Simulation summary

| Formula | Symmetry | System | observed | Theory | Remark | Result |
|---|---|---|---|---|---|---|
| dolomite CaMgC2O6 | R-3, #148 | - | volume 10.67 Å³/atom (297 K, diffraction) | MACE-MPA-0 (machine-learned potential) | - | atomic volume 11 Å³ per atom |
| La6As2P3Te | C2/m, #12 | - | - | PBEsol | without LO-TO splitting | highest Γ-point phonon frequency 258 1/cm |
| Ba4Pt | Pm-3m, #221 | under biaxial strain of +0.75% in the (001) plane | - | HSE06 | - | atomic volume 53 Å³ per atom |
| NaGaTe2 | P-4m2, #115 | under biaxial strain of +0.5% in the (001) plane | - | PBE0 | - | E_onset (α = 10 μm⁻¹) 3.497 eV; R(589 nm) 19.18 %; refractive index at a wavelength of 589 nm 2.554; extinction coefficient at 589 nm 0.105; refractive index at a wavelength of 193 nm 2.479; extinction coefficient at 193 nm 1.620 |